DFT results

HSE06 hybrid DFT run on Ba2OsN2 [I4/mmm] finished: cell volume per atom = 22.8 A^3/atom
HSE12s run on rhombohedral Ti2IrCo [R-3m] finished: cell volume per atom = 14.4 A^3/atom
rev-vdW-DF2 run on rhombohedral InB4N2P3 [R3m] finished: cell volume per atom = 11.3 A^3/atom
PET-OMat-S (machine-learned potential) run on tetragonal Mn2IrCo3Ga2 [P-4m2] finished: cell volume per atom = 12.3 A^3/atom
SevenNet-0+D3(BJ) (machine-learned potential) run on tetragonal AgAlSiO4 [I-4] finished: cell volume per atom = 13.6 A^3/atom
r2SCAN meta-GGA run on monoclinic Hf3RhCo4Ir4 [P2/m] finished: cell volume per atom = 14.6 A^3/atom
DFT (PBEsol) run on monoclinic Ca4Ni4Ga [C2/m] finished: cell volume per atom = 19.7 A^3/atom
TM run on Ti6CSe2 [C2/m] finished: cell volume per atom = 14.7 A^3/atom
r2SCAN+D3(BJ) run on monoclinic ZrSe3 [P2_1/m], uniaxial strain ε = -0.8% along [001] finished: cell volume per atom = 23.8 A^3/atom [experiment: unstrained ZrSe3 (P21/m): volume 23.74 Å³/atom (diffraction)]
PET-OMAD-S+D3(BJ) (machine-learned potential) run on 3R-YCuO2, +1% equibiaxial strain in (0001) finished: cell volume per atom = 15.0 A^3/atom
DFT (PBEsol) run on trigonal Cd4HgZnTe6 [P3m1], uniaxial strain ε = +2% along [0001] finished: cell volume per atom = 33.5 A^3/atom
r2SCAN meta-GGA run on HfAl8 [I4/mmm] finished: cell volume per atom = 16.6 A^3/atom
rev-vdW-DF2 run on Ge3Ga2Te6 [R-3m] finished: cell volume per atom = 26.9 A^3/atom
HSE06 hybrid DFT run on ZrTe [P-6m2] finished: cell volume per atom = 23.7 A^3/atom [experiment: volume 23.68 Å³/atom (diffraction)]
DFT (PBEsol) run on rhombohedral CoAg4Al3 [R3m], spin-unpolarized finished: cell volume per atom = 15.2 A^3/atom
r2SCAN meta-GGA run on trigonal ordered Cd0.5Hg0.5Se0.75Te0.25 [P3m1] finished: cell volume per atom = 30.8 A^3/atom
DFT (PBEsol) run on monoclinic PbHgTe2 [C2/m] finished: cell volume per atom = 30.1 A^3/atom
DFT (PBEsol) run on orthorhombic Sb2Te3 [Fdd2] finished: cell volume per atom = 32.0 A^3/atom [experiment: Sb2Te3 (R-3m): volume 31.97 Å³/atom (302 K, diffraction)]
PET-MAD-S 1.6 (machine-learned potential) run on monoclinic MgLi2SiS2Se2 [Pm], 58% unlike-species pairs, Pm ordering finished: cell volume per atom = 21.6 A^3/atom
MACE-MPA-0+D3(BJ) (machine-learned potential) run on monoclinic La2AgAs2O [C2/m], uniaxial strain ε = -0.8% along [001] finished: cell volume per atom = 21.6 A^3/atom
DFT (PBEsol) run on monoclinic ordered Ta0.5Nb0.5N [Cm], P = 12 GPa finished: cell volume per atom = 12.3 A^3/atom
r2SCAN meta-GGA run on V2CTe [P63/mmc] finished: cell volume per atom = 13.8 A^3/atom
DFT (PBEsol) run on hexagonal Mg7Ga [P-6m2] finished: cell volume per atom = 21.4 A^3/atom
SG4 run on rhombohedral Sn7S2Se2Te3 [R-3m], -2.4% equibiaxial strain in (0001) finished: cell volume per atom = 26.5 A^3/atom
rSCAN run on Mg3ZnO4 [Pmmm] finished: cell volume per atom = 9.3 A^3/atom
GFN1-xTB (tight binding) run on rhombohedral graphite (C) [R-3m], +0.75% uniaxial strain along [11-20] finished: cell volume per atom = 8.6 A^3/atom [experiment: unstrained C (R-3m): volume 8.74 Å³/atom (diffraction)]
PET-OMAD-S+D3(BJ) (machine-learned potential) run on triclinic C17H22B10 [P-1], P = 1.5 GPa finished: cell volume per atom = 7.9 A^3/atom [experiment: C17H22B10 (P-1) at ambient pressure: volume 9.63 Å³/atom (293 K, diffraction)]
DFT (PBEsol) run on Ag3Au3O4 [R-3m], +3.6% uniaxial strain along [0001] finished: cell volume per atom = 16.3 A^3/atom
EAM (force field) run on ω-Mo (remark: doubtful: it relaxed to a cell whose proportions differ from the given one's by over 8%) finished: cell volume per atom = 16.9 A^3/atom [experiment: Mo (Im-3m): volume 15.59 Å³/atom (diffraction)]
SG4 run on tetragonal Sn4PbSe5 [I4/m], uniaxial strain ε = -1.2% along [100] finished: cell volume per atom = 26.3 A^3/atom
r2SCAN+rVV10 run on rhombohedral Sc2Rh4ZnAl [R-3m] finished: cell volume per atom = 14.6 A^3/atom
MACE-MPA-0 (machine-learned potential) run on tetragonal In4NAs2Sb [P-4m2] finished: cell volume per atom = 26.8 A^3/atom